At the r2SCAN+rVV10 level, Ba3Mg3Bi4 in I-43d shows an atomic volume of 33.6 Å³/atom.
According to r2SCAN+U, CsFeMo2O8 in P-3m1 has an atomic volume of 19.0 Å³/atom.
At the r2SCAN meta-GGA level, Si in C2/m shows an atomic volume of 21.5 Å³/atom. Experimentally, Si (Fd-3m) has a volume of 20.02 Å³/atom (300 K, diffraction).
At the r2SCAN meta-GGA level, ZrGa2 in Fd-3m shows an atomic volume of 17.0 Å³/atom. In the lab, ZrGa2 (Cmmm) shows a volume of 17.69 Å³/atom (diffraction).
At the r2SCAN+U level, Mg2Mn3O8 in R-3m shows an atomic volume of 10.9 Å³/atom.
At the r2SCAN meta-GGA level, AgBaYSe3 in Cmcm shows an atomic volume of 27.2 Å³/atom. In experiments on it, the volume is 26.36 Å³/atom (diffraction).
At the HSE06 hybrid DFT level, Li4ZrTiN4 in P2 shows an atomic volume of 9.4 Å³/atom.
According to r2SCAN meta-GGA, BaZn2P2 in Pnma has an atomic volume of 21.2 Å³/atom. Measurements on BaZn2P2 (I4/mmm) find a volume of 21.37 Å³/atom (diffraction).
According to r2SCAN+U, Co2B2O5 in P-1 has an atomic volume of 9.7 Å³/atom. Experiment gives it a volume of 9.73 Å³/atom (diffraction).
At the r2SCAN+rVV10 level, Cu2ZnTcO6 in P1 shows an atomic volume of 10.3 Å³/atom.
At the r2SCAN+rVV10 level, tetragonal CoMn2O4 shows an atomic volume of 10.5 Å³/atom.
At the r2SCAN meta-GGA level, CsCu2Cl3 in Cmcm shows an atomic volume of 25.8 Å³/atom. In experiments on it, the volume is 26.32 Å³/atom (diffraction).